Simulation summary

QSGW with the vertex run on lithium calcium orthosilicate (Li2CaSiO4) (space group I-42m) finished: vertex-corrected QSGW band gap = 9.13 eV, vertex-corrected QSGW direct band gap = 9.62 eV
QSGW with the vertex run on AlAuTi (space group F-43m) finished: vertex-corrected QSGW band gap = 0.78 eV, vertex-corrected QSGW direct band gap = 0.85 eV
QSGW with the vertex run on half-Heusler MgLiP (space group F-43m) finished: vertex-corrected QSGW band gap = 2.76 eV, vertex-corrected QSGW direct band gap = 3.74 eV [experiment: optical gap 2.43 eV (taken as a direct gap, at an unstated temperature)]
QSGW with the vertex run on RbCsS (space group P4/nmm) finished: vertex-corrected QSGW band gap = 4.11 eV, vertex-corrected QSGW direct band gap = 4.11 eV
QSGW with the vertex run on rubidium germanium tribromide (RbGeBr3) (space group R3m) finished: vertex-corrected QSGW band gap = 2.08 eV, vertex-corrected QSGW direct band gap = 2.08 eV [experiment: RbGeBr3 (perovskite): band gap 2.74 eV]
QSGW with the vertex run on lithium monoboride (LiB) (space group Fd-3m) finished: vertex-corrected QSGW band gap = 2.43 eV, vertex-corrected QSGW direct band gap = 2.43 eV
QSGW with the vertex run on Li4NCl (space group R-3m) finished: vertex-corrected QSGW band gap = 4.23 eV, vertex-corrected QSGW direct band gap = 4.31 eV